Computed values

| Compound | Symmetry | Case | observed | Method | Remark | Result |
|---|---|---|---|---|---|---|
| tetragonal CaSi3 | I4/mmm | - | - | r2SCAN+rVV10 | - | electronic density of states near the Fermi level (within about 0.4 eV) 0.318 states/eV per atom |
| rhombohedral Mn2FeMoO6 | R3 | - | ordered moment = 3.8 μB (for Mn, 10 K, powder neutron diffraction) | PBEsol | doubtful | electronic density of states near the Fermi level (within about 0.4 eV) 0.620 states/eV per atom; spin polarization near the Fermi level -40.38 %; maximum spin magnetic moment on a single atom 3.436 μ_B |
| rhombohedral CrZrCN | R3m | neutral H interstitial, supercell size: 28 atoms | - | PBEsol | not the ground state; doubtful | electronic density of states near the Fermi level (within about 0.4 eV) 0.449 states/eV per atom; spin polarization near the Fermi level 32.97 %; total spin magnetic moment of the cell 11.61 μ_B; maximum spin magnetic moment on a single atom 2.046 μ_B |
| hexagonal Mg3In | P63/mmc | Pb dopant on an In site, 1 out of 12 | - | HSE12s | - | electronic density of states near the Fermi level (within about 0.4 eV) 0.395 states/eV per atom |
| monoclinic Mo2Sb3 | C2/m | Cd dopant on a Sb site (site 3 of 3), 1 out of 18 | - | HSEsol | doubtful: the average over energy may be far from the value at the Fermi level itself, and can even change the other way | electronic density of states near the Fermi level (within about 0.4 eV) 0.324 states/eV per atom |
| hexagonal Cu2Si | P-62m | neutral Cu-on-Si antisite (site 1 of 2), supercell size: 27 atoms | - | HSE12s | - | electronic density of states near the Fermi level (within about 0.4 eV) 0.204 states/eV per atom |
| orthorhombic Sc3ZnC | Cmcm | - | - | r2SCAN | - | electronic density of states near the Fermi level (within about 0.4 eV) 0.904 states/eV per atom; Voigt–Reuss–Hill shear modulus 43.85 GPa; VRH-averaged elastic modulus E 111.8 GPa; Poisson's ratio ν_H in the Hill approximation 0.275; aggregate compressional wave velocity V_P 6.010 km s⁻¹; polycrystalline transverse sound velocity 3.351 km s⁻¹ |
| A15 Nb3Pt | Pm-3n | Pb dopant on a Nb site, 4.17% Pb doping | - | r2SCAN | - | electronic density of states near the Fermi level (within about 0.4 eV) 0.915 states/eV per atom |